Computed values

Q: What does r2SCAN give for NiMnCr4Se8 (space group F-43m) (remark: doubtful)?
A: The enthalpy of formation is -0.79 eV per atom.

Task: estimate the r2SCAN result for SrGa6 (space group P4/mmm).
Answer: unit-cell parameter a 4.333 Å, cell parameter along the c axis 7.772 Å, calculated density 5.757 g/cc and average nearest-neighbor distance 2.599 Å

Task: estimate the PBEsol result for ordered Mg1.75Zn0.25Si (space group P-43m).
Answer: isotropic shear modulus μ (Hill approximation) 39.92 GPa, Hill Young's modulus E_H 97.30 GPa, single-crystal elastic constant C11 114.5 GPa, single-crystal elastic constant C12 29.16 GPa, single-crystal elastic constant C44 38.19 GPa and Poisson's ratio (Voigt–Reuss–Hill average) 0.218

Q: What does PBEsol give for K2Na2Cu4TeSe3 (space group Cm)?
A: The aggregate shear-wave velocity V_S is 2.231 km/s and the θ_D from elastic constants is 261.2 K.

Task: estimate the r2SCAN result for CuNiGe3O8 (space group Cm) (biaxially strained by -2.25% in the (100) plane).
Answer: calculated electronic band gap 1.19 eV

Task: estimate the HSE06 result for Rb2PtSe2 (space group Immm).
Answer: calculated electronic band gap 2.04 eV

Task: estimate the r2SCAN result for delafossite CuGaO2.
Answer: atomic volume 11.0 Å³ per atom
Experimentally, it has a volume of 11.32 Å³/atom (diffraction).

Task: estimate the CHGNet 0.3.0 (machine-learned potential) result for Rb2CsKAg4S4 (space group C2/m) (+2% biaxial strain in (100), no Poisson relaxation).
Answer: E(ε) − E(0) 5.531 meV atom⁻¹ and mean in-plane normal stress in the tension-positive convention 1.485 GPa

Q: What does PET-MAD-S 1.6 (machine-learned potential) give for La6Te4SO (space group C2/m) (8 GPa)?
A: The lowest zone-center optical phonon frequency (negative if imaginary) is 49.93 cm-1.

Q: What does LDA give for CaC4Se4 (space group I41/amd)?
A: The calculated electronic band gap is 1.02 eV.

Task: estimate the HSE06 result for Cs2KRuH6 (space group Fm-3m) (remark: doubtful: the result may have an error that comes from the set-up or the analysis).
Answer: max. atomic spin moment m_s 0.686 Bohr magnetons

Task: estimate the PBEsol result for RuRhPt2 (space group P4/mmm).
Answer: K_0 306 GPa

Q: What does r2SCAN give for HgGa2SeTe3 (space group P1)?
A: The atomic volume is 31.1 Å³ per atom.

Q: What does r2SCAN give for MgHg4STe4 (space group I-4m2) (+1.5% biaxial strain in (001), no Poisson relaxation)?
A: The E(ε) − E(0) is 4.109 meV atom⁻¹ and the mean in-plane normal stress in the tension-positive convention is 1.279 GPa.

Task: estimate the PBEsol result for SnSi5Ge4 (space group Imm2).
Answer: isotropic shear modulus μ (Hill approximation) 52.14 GPa, Hill Young's modulus E_H 127.3 GPa, ω_max(Γ) of the simulation cell 399.1 cm-1, mixing energy relative to SnGe9 and SnSi9 in the Imm2 structure 22.26 meV atom⁻¹, Poisson's ratio (Voigt–Reuss–Hill average) 0.220 and empirical Vickers hardness estimate 7.873 GPa

Q: What does r2SCAN give for TiTa2C3 (space group Immm) (on the lattice of HfTa2C3) (remark: without LO-TO splitting)?
A: The ω_max(Γ) is 621 cm-1.

Q: What does PBEsol give for ordered Sn0.375Ge0.625 (space group P-4m2) (biaxially strained by +1.5% in the (110) plane)?
A: The average DOS within approximately ±0.2 eV of the Fermi level is 0.076 states/eV per atom, the E(ε) − E(0) is 3.436 meV atom⁻¹ and the mean in-plane normal stress in the tension-positive convention is 1.312 GPa.

Task: estimate the r2SCAN result for ZrTaRh2 (space group P4/mmm).
Answer: enthalpy of formation -0.61 eV per atom

Task: estimate the r2SCAN result for Mo3AlGa2Sb3 (space group Fmm2) (-1.6% biaxial strain in the (100) plane) (remark: without LO-TO splitting).
Answer: ω_max(Γ) 346 cm-1

Task: estimate the PET-OMAD-S (machine-learned potential) result for Mg2PtSi2 (space group P4/mbm).
Answer: atomic volume 16.5 Å³ per atom

Task: estimate the r2SCAN result for SnPbGe2Si8 (space group P1) (+1.2% biaxial strain in the (010) plane).
Answer: atomic volume 23.3 Å³ per atom

Q: What does LDA give for Ru2Rh2Co (space group Immm) (remark: doubtful: it includes the strain energy of another functional's geometry)?
A: The enthalpy of formation is 0.08 eV per atom.

Task: estimate the PET-OMat-S (machine-learned potential) result for Na2HgSe2 (space group I4/mmm) (biaxially strained by -0.8% in the (001) plane).
Answer: atomic volume 30.2 Å³ per atom

Task: estimate the PBEsol+SOC result for CuNi2Co (space group P4/mmm).
Answer: calculated electronic band gap 0.00 eV